First-principles data

Within DFT-PBEsol, ordered W0.25Mo0.75N (C2/m) (-3% uniaxial deformation along [010]) is found to have a computed bandgap of 0.00 eV.

A 2D form of WHfTe4 was studied in HSEsol, where its computed bandgap equals 0.00 eV.

Within HSE06@PBE, smithsonite (ZnCO3) (R-3c) (-2% biaxial strain in the (10-10) plane) is found to have a computed bandgap of 5.71 eV.

Within DFT (LDA), RbAlO2 (Fd-3m) is found to have a computed bandgap of 3.44 eV.

Re2O4Cl5 (P1) (+1.5% biaxial strain in the (001) plane) was studied in DFT-PBEsol, where its computed bandgap equals 0.59 eV.

AuAsP2Se7 (C2) was studied in DFT-PBE, where its computed bandgap equals 0.46 eV.

Ga7AlP3As5 (Cm) was studied in DFT-PBEsol, where its computed bandgap equals 0.91 eV.

BaAl2ZrO6 (P4/mmm) was studied in HSE06@PBE, where its computed bandgap equals 3.60 eV.

Ca6Sb3Br2Cl (P31m) (with the lattice vectors of Ca6As3Br2Cl) was studied in LAK, where its computed bandgap equals 1.46 eV.

BiSb3Te6 (R3m) (-3.6% uniaxial deformation along [1-100]) was studied in PBE+D3, where its computed bandgap equals 0.00 eV. In experiments on unstrained BiSb3Te6 (alloy, R-3m), the band gap is 0.17 eV (FTIR absorption edge).

Within DFT-PBEsol, monoclinic FeNbO4 (P2/c) (remark: not the ground state) is found to have a computed bandgap of 0.24 eV. Measurements on it find an optical gap of 2.04 eV (monoclinic, powder, diffuse reflectance).

Within HSE06@PBE, SrCd2As2 (P-3m1) (+2.4% equibiaxial strain in (0001)) (remark: doubtful: the step to a band edge, which was taken from another method's bands, may not hold here) is found to have a computed bandgap of 0.60 eV.

Within HSE06@PBE, α-berlinite AlPO4 (-4.5% strain along [11-20], no Poisson relaxation) is found to have a computed bandgap of 7.73 eV. In the lab, unstrained AlPO4 (phase not stated) shows an optical gap of 8.1 eV.

K2Li8TaNbO10 (P1) (+0.8% equibiaxial strain in (010)) was studied in DFT-HSE06, where its computed bandgap equals 5.71 eV.

Within DFT-PBE, eta-AuSn4 (Ccce) (-3.6% equibiaxial strain in (100)) is found to have a computed bandgap of 0.00 eV.

Within DFT-r2SCAN, Li2VTaO6 (R3) is found to have a computed bandgap of 3.06 eV.